First-principles data

At the PET-OMat-S (machine-learned potential) level, Ru3FeCa2Si2P2 (Cm) shows a V/N of 16.2 Å3/atom.
As measured, CuO2 (Fmmm) has a volume of 18.93 Å³/atom (diffraction). According to DFT (LDA), CuO2 (I41/amd) has a V/N of 10.4 Å3/atom.
According to hybrid DFT (HSE06), HgNiPtTi (I-4m2) has a calculated band gap of 0.00 eV.
According to DFT (PBEsol), ordered LaCuZn0.5Cd0.5 (P-3m1) has a N(E) within ~0.4 eV of E_F of 0.748 states/eV per atom.
According to hybrid DFT (HSE06), AuAgGa2 (Cmcm) (on the lattice of AuZnGa2) has a calculated band gap of 0.00 eV.
According to SG4, HgCaBaP2 (Cmc2_1) has a hole effective mass (harmonic mean over directions) of 0.242 m₀.
According to DFT (r2SCAN), Ba2PbTe3 (P-3m1) has an electron effective mass m* of 0.30 m₀.
At the MACE-MPA-0+D3(BJ) (machine-learned potential) level, AlSc4AgSe8 (P-42m) shows a V/N of 27.3 Å3/atom.
At the DFT (r2SCAN) level, Co5IrMo2 (Amm2) (shear strain of +0.75% between the [010] and [100] directions) shows a N(E) within ~0.2 eV of E_F of 0.577 states/eV per atom, a spin polarization P close to the Fermi level of 17.11 %, a max. atomic spin moment m_s of 1.145 Bohr magnetons, an energy relative to the unstrained structure of 0.233 meV/atom and a shear stress σ_s of 0.821 GPa.
At the DFT (r2SCAN) level, ordered In0.125Ga0.375Al0.5As (C2) shows an electron effective mass m* of 0.13 m₀.
At the PET-OMat-S (machine-learned potential) level, Al5Ni3Pt2 (P2/m) (under uniaxial strain of +2.4% in the [001] direction, other dimensions fixed) shows an energy relative to the unstrained structure of 5.427 meV/atom and an axial stress under uniaxial loading (tensile positive) of 5.352 GPa.
According to DFT (r2SCAN), Pb2Ru2Sr (I4/mmm) (lattice fixed to that of SrRu2Ge2) has a N(E) within ~0.2 eV of E_F of 0.515 states/eV per atom.
At the rVV10 level, C20H10N4S2 (P-1) (at 3 GPa) shows a V/N of 9.7 Å3/atom.
Measurements on Fe3S4 (Fd-3m) find a net moment of 0.534 μB/atom (at 5 K, from the saturation magnetisation, on a powder of microcrystals). At the rVV10+SOC level, Fe3S4 (R-3m) (remark: doubtful) shows a net magnetization of 0.60 μ_B/atom.
According to rVV10, Sn2WTaS8 (P3m1) (lattice fixed to that of TaWV2S8) has a bulk modulus K of 80 GPa.
According to DFT (PBEsol), Ga4Co2Fe (I4/mmm) (-1.2% equibiaxial strain in (001)) has a net magnetization of 0.00 μ_B/atom.
According to PET-MAD-S 1.6 (machine-learned potential), TiWCSi (R3m) has a bulk modulus K of 199 GPa.
At the WC level, Ni3Ta (Pmmn) shows a N(E) within ~0.2 eV of E_F of 0.620 states/eV per atom.
According to sX-LDA, ordered Hg0.4Cd0.6S0.8Se0.2 (I-4m2) (lattice fixed to that of Hg2Mg3S4Se) has a calculated band gap of 1.09 eV.
Experiment gives CePd2In (P63/mmc) an ordered moment of 0.11 μB (for Ce, In NMR and NQR in the antiferromagnetic state). At the AM05 level, CePd2In (Fm-3m) shows a N(E) within ~0.2 eV of E_F of 1.767 states/eV per atom, a ⟨v_F⟩ of 2.085 10⁵ m/s, a spin polarization P close to the Fermi level of 39.81 % and a max. atomic spin moment m_s of 0.401 Bohr magnetons.
At the DFT (r2SCAN) level, Ca4Ag3Ge (R-3m) (+1.6% uniaxial strain along [11-20]) shows a N(E) within ~0.2 eV of E_F of 0.421 states/eV per atom, an energy relative to the unstrained structure of 1.130 meV/atom and an axial stress under uniaxial loading (tensile positive) of 1.022 GPa.
According to DFT (PBEsol), Co4AgSn5 (P4/mmm) (remark: without LO-TO splitting) has a highest Γ-point phonon frequency of 184 cm^-1.
At the DFT (PBEsol) level, Sc2C3N6 (R-3c) (at 5 GPa) shows a hole effective mass (harmonic mean over directions) of 1.307 m₀.
At the vdW-DF3-opt1 level, mitrofanovite Pt3Te4 (R-3m) (remark: doubtful: it includes the strain energy of another functional's geometry) shows an enthalpy of formation of -0.32 eV atom⁻¹.